| crystal | space group | case | measured | method | average volume per atom [Å³/atom] |
|---|---|---|---|---|---|
| orthorhombic Ag$_2$O$_3$ (silver sesquioxide) | Fdd2 | - | volume 12.36 Å³/atom (diffraction) | PBEsol+U+D3 | 12.1 |
| rhombohedral Hf$_2$VC$_2$ | R-3m | - | - | r2SCAN+D3(BJ) | 13.1 |
| η-Ti$_3$N$_2$ | - | at 5 gigapascals | - | r²SCAN | 10.9 |
| TaNb2Au6 | R-3m | at 8 GPa | - | r²SCAN | 16.6 |